Computed values

crystal, symmetry, system, experimental value, functional, remark, result
CaNi4P2Si, No. 123, -, -, HSE06 hybrid DFT, -, theoretical band gap 0.0 eV
magnesium metavanadate, No. 12, "-3.6% uniaxial deformation along [100], cell otherwise fixed", -, optB86b-vdW+U, doubtful: a label or description may not fit the structure that was computed, theoretical band gap 3.0 eV
Ag2AlInO4, No. 164, fixed Ag2InGaO4 cell, -, HSE06 hybrid DFT, -, theoretical smallest direct gap 2.939 eV
copper tantalum selenide, No. 215, -, "band gap = 2.36 eV (powder, optical measurement)", r2SCAN meta-GGA, -, theoretical band gap 0.5 eV
B2CoIr2Sc, No. 66, (010) in-plane biaxial strain of +2%, -, HSE03, -, "density of states within about 0.4 eV of the Fermi level 0.294 states/eV per atom; energy relative to the unstrained cell 13.91 meV/atom; mean in-plane stress, positive in tension 9.078 GPa"
InGa4As2Sb3, R3m, "+1.5% uniaxial strain along [0001], other dimensions held", -, r2SCAN+SOC, -, density of states within about 0.2 eV of the Fermi level 0.014 states/eV per atom
Hf2IrTi3, No. 166, -, -, DFT (PBEsol), -, lowest optical phonon at the zone centre (negative if imaginary) 94.33 cm⁻¹
CaAuAs, P63mc, -, -, DFT (PBEsol), -, lowest optical phonon at the zone centre (negative if imaginary) 49.98 cm⁻¹
Lu2PdAl6, P-3m1, -, -, r2SCAN meta-GGA, -, volume 18 Å³/atom
CrMoNb, No. 74, -, -, OFR2, -, density of states within about 0.4 eV of the Fermi level 1.105 states/eV per atom; energy of mixing from NbCr2 and NbMo2 in the Fd-3m structure 31.56 meV/atom
NiPd5Ti2, No. 139, -, -, EAM (force field), -, transverse speed of sound in a polycrystal 2.013 km/s; elastic Debye temperature 272.4 K
Sn4PbSeTe4, Cm, -, -, r2SCAN+rVV10, -, theoretical band gap 0.3 eV
AgCaMgSi2, No. 119, -, -, HSE06 hybrid DFT, -, volume 20 Å³/atom
AlGa4In2P7, No. 44, -, -, PET-MAD-S 1.6 (machine-learned potential), -, bulk modulus 74 GPa
hexagonal zinc telluride, No. 186, -, "ZnTe (zincblende, F-43m): static permittivity = 10.1 (single crystal)", DFT (PBEsol), doubtful, static dielectric constant 11
tungsten monocarbide, No. 63, -, "WC (P-6m2): volume = 10.38 Å³/atom (300 K, diffraction)", DFT (PBEsol), -, volume 11 Å³/atom
Cu2OSe, No. 122, -, -, DFT (PBEsol), -, volume 15 Å³/atom
TaNbCo4Al6, I4/mmm, "+1% biaxial strain in the (100) plane, other dimensions held", -, r2SCAN+SOC, -, "density of states within about 0.4 eV of the Fermi level 0.496 states/eV per atom; energy relative to the unstrained cell 3.253 meV/atom; mean in-plane stress, positive in tension 3.965 GPa"
Au2MgO4, No. 88, -, -, r2SCAN meta-GGA, doubtful: two programs disagree under PBEsol, mean distance to the nearest neighbour 2.024 Å
In2TiF6, C2/m, +3% shear strain between [001] and [010], -, DFT-LDA, "doubtful: the cells may differ in a second way, such as a distortion that only some of them made, so their differences needn't come from the stated change", shear stress -0.165 GPa
AgAl2LiSe4, No. 82, -, -, HSEsol, -, volume 23 Å³/atom
SrCuSeF, P4/nmm, -, -, PET-OMAD-S (machine-learned potential), -, shear modulus (Hill average) 30.12 GPa; Young's modulus (Hill average) 78.08 GPa; elastic constant C11 126.2 GPa; elastic constant C12 30.22 GPa; elastic constant C13 47.32 GPa; elastic constant C33 79.22 GPa
BaCrF6, No. 166, external pressure of 4 GPa, -, DFT (PBEsol), without LO-TO splitting, highest zone-center phonon frequency 627 cm-1
AlBNSb, No. 25, -, -, DFT-LDA, without LO-TO splitting, highest zone-center phonon frequency 893 cm-1